According to rev-vdW-DF2, ordered W₀.₅Mo₀.₅SeS (P3m1, no. 156) (4 + 4 superlattice) has an atomic volume of 19 Å3/atom.
Measurements on AuSn4 (Aea2) find a volume of 24.84 Å³/atom (diffraction). According to GGA-PBE, η-AuSn₄ (Ccce, no. 68) has an atomic volume of 26 Å3/atom.
According to DFT-LDA, ordered Hf₀.₂₅Zr₀.₂₅Ti₀.₅Ge (Pmm2, no. 25) (2 + 2 superlattice) has an atomic volume of 17 Å3/atom.
At the EAM (force field) level, intermetallic TiAlW₄ (Cmme, no. 67) (2 + 2 superlattice) shows an atomic volume of 17 Å3/atom.
According to GGA-PBE, ordered NiSi₀.₂₅Ge₀.₇₅ (Pm, no. 6) has an atomic volume of 13 Å3/atom.
At the MACE-MPA-0 (machine-learned potential) level, CdO₄Se (Cmcm, no. 63) shows an atomic volume of 15 Å3/atom.
At the SevenNet-0 (machine-learned potential) level, copper nickel indium antimonide (CuNiInSb) (Pm, no. 6) (1 + 1 superlattice) shows an atomic volume of 18 Å3/atom.
At the SevenNet-0 (machine-learned potential) level, scandium aluminum gallium nitride (Sc₄AlGaN₆) (P4/mmm, no. 123) (1 + 1 superlattice) shows an atomic volume of 11 Å3/atom.
At the PET-OMat-S (machine-learned potential) level, cobalt nickel silicide (CoNiSi₄) (P4/mmm, no. 123) shows an atomic volume of 13 Å3/atom.
At the MACE-MPA-0 (machine-learned potential) level, ordered Ba₀.₅Sr₀.₅ZrO₃ (Pmma, no. 51) (2 + 2 superlattice) shows an atomic volume of 15 Å3/atom.
According to SevenNet-l3i5 (machine-learned potential), ordered ZnS₀.₅Te₀.₂₅Se₀.₂₅ (P4̄m2, no. 115) (3 + 3 superlattice) has an atomic volume of 23 Å3/atom.
When SnO2 (P42/mnm) is measured, the volume is 11.92 Å³/atom (diffraction). According to DFT-LDA, rutile SnO2 (P42/mnm) has an atomic volume of 12 Å3/atom.